First-principles data

Al1 Sc1 Si1 [#139] was studied in DFT (LDA), where its electronic density of states near the Fermi level (within about 0.2 eV) equals 0.409 states/eV per atom.
Au5 Mn1 [#189] (under 9 GPa pressure) was studied in DFT (r2SCAN), where its electronic density of states near the Fermi level (within about 0.2 eV) equals 0.338 states/eV per atom, its spin polarization around the Fermi energy equals -22.30 % and its largest on-site spin moment equals 4.343 Bohr magnetons.
Within r²SCAN+rVV10, Cr3 Si1 W2 [#38] is found to have an electronic density of states near the Fermi level (within about 0.2 eV) of 0.614 states/eV per atom.
C1 Hf1 Se1 Zr1 [#187] was studied in WC, where its electronic density of states near the Fermi level (within about 0.2 eV) equals 0.188 states/eV per atom.
Within hybrid DFT (HSE06), SrAgIn2 [R3m] is found to have an electronic density of states near the Fermi level (within about 0.2 eV) of 0.333 states/eV per atom and a mean carrier speed at the Fermi energy of 8.414 10⁵ m/s.
Within DFT-PBEsol, BaSi2 [P6/mmm] (-2% biaxial strain in the (11-20) plane) is found to have an electronic density of states near the Fermi level (within about 0.2 eV) of 0.552 states/eV per atom, a mean carrier speed at the Fermi energy of 5.385 10⁵ m/s, an energy relative to the unstrained structure of 4.660 meV/atom and a mean in-plane stress (negative in compression) of -2.026 GPa.
ZrVIr [Imma] was studied in SCAN, where its electronic density of states near the Fermi level (within about 0.2 eV) equals 0.682 states/eV per atom.
Within DFT (LDA), HfZrCoNi [Amm2] is found to have an electronic density of states near the Fermi level (within about 0.2 eV) of 0.809 states/eV per atom and a mean carrier speed at the Fermi energy of 3.004 10⁵ m/s.
Ga2 Sc1 Sr1 Zn2 [#164] was studied in r²SCAN+rVV10, where its electronic density of states near the Fermi level (within about 0.2 eV) equals 0.374 states/eV per atom.
PtNiAl2 [Cm] was studied in optB88-vdW, where its electronic density of states near the Fermi level (within about 0.2 eV) equals 0.242 states/eV per atom and its mean carrier speed at the Fermi energy equals 6.538 10⁵ m/s.
Ir2 Rh1 Zn1 [#119] was studied in WC, where its electronic density of states near the Fermi level (within about 0.2 eV) equals 0.635 states/eV per atom and its mean carrier speed at the Fermi energy equals 4.066 10⁵ m/s.
Within DFT (r2SCAN), LaNi2P2 [I4/mmm] is found to have an electronic density of states near the Fermi level (within about 0.2 eV) of 0.393 states/eV per atom, a direction-averaged Drude plasma frequency of 4.043 eV, a basal-plane Drude plasma energy ħω_p of 3.867 eV, an intraband plasma energy for polarisation parallel to the c axis of 4.375 eV, a direction-averaged resistivity scaling figure of merit (ρ_0λ) of 15.59 10⁻¹⁶ Ω m² and a resistivity–mean free path product in the basal plane of 17.34 10⁻¹⁶ Ω m².
Al3 Ni5 [#65] (biaxial ε_∥ = +3%, (010) plane) was studied in r²SCAN+rVV10, where its electronic density of states near the Fermi level (within about 0.2 eV) equals 0.442 states/eV per atom, its energy relative to the unstrained structure equals 14.46 meV/atom and its mean in-plane stress (negative in compression) equals 6.263 GPa.
Fe1 Ir1 Si8 [#65] was studied in HSE12s, where its electronic density of states near the Fermi level (within about 0.2 eV) equals 0.152 states/eV per atom.
Within DFT (LDA), As1 S2 Y3 [#164] is found to have an electronic density of states near the Fermi level (within about 0.2 eV) of 0.360 states/eV per atom.
As3 Ba2 Bi1 Fe2 Rh2 [#5] was studied in hybrid DFT (HSE06), where its electronic density of states near the Fermi level (within about 0.2 eV) equals 0.357 states/eV per atom.
HfPdGeSi [Pmn21] was studied in HISS, where its electronic density of states near the Fermi level (within about 0.2 eV) equals 0.277 states/eV per atom.
Within BEEF-vdW, Ni2In-type MnCoGe is found to have an electronic density of states near the Fermi level (within about 0.2 eV) of 0.743 states/eV per atom, a spin polarization around the Fermi energy of -20.58 % and a largest on-site spin moment of 2.861 Bohr magnetons. In experiments on it, the ordered moment is 2.4 μB (hexagonal Ni2In-type, for Mn, NMR).
Within LDA (VWN), Mo1 Se2 Te2 Ti1 [#10] (lattice fixed to that of HfTiSe2Te2) is found to have an electronic density of states near the Fermi level (within about 0.2 eV) of 0.949 states/eV per atom, a spin polarization around the Fermi energy of 1.43 % and a largest on-site spin moment of 0.439 Bohr magnetons.
Within DFT (r2SCAN), Cu1 Ni2 Ta1 [#47] (lattice fixed to that of TaPt2Cu) is found to have an electronic density of states near the Fermi level (within about 0.2 eV) of 0.800 states/eV per atom and a mean carrier speed at the Fermi energy of 3.442 10⁵ m/s.
Within DFT (r2SCAN), Cr3Si [Fm-3m] (remark: doubtful) is found to have an electronic density of states near the Fermi level (within about 0.2 eV) of 0.639 states/eV per atom, a mean carrier speed at the Fermi energy of 2.531 10⁵ m/s, a spin polarization around the Fermi energy of -99.98 % and a largest on-site spin moment of 2.078 Bohr magnetons.
Within DFT-PBEsol, CdPdAu6 [I4/mmm] is found to have an electronic density of states near the Fermi level (within about 0.2 eV) of 0.347 states/eV per atom.
LaPtGe3 [I4mm] was studied in r²SCAN+SOC, where its electronic density of states near the Fermi level (within about 0.2 eV) equals 0.263 states/eV per atom.
Cu1 Hf1 Mo1 Ti1 [#99] was studied in rSCAN, where its electronic density of states near the Fermi level (within about 0.2 eV) equals 0.876 states/eV per atom and its mean carrier speed at the Fermi energy equals 3.664 10⁵ m/s.